DFT results

NiPtSi in P4/nmm, No. 129 by hybrid DFT (HSE06) => calculated VBM–CBM gap 0.0 eV [experimental value: NiPtSi (P-62m): band gap = 0 eV (metallic, no gap)]
ZrTiVS6 in Cm by rVV10 => magnetic moment per atom 0.1 μ_B/atom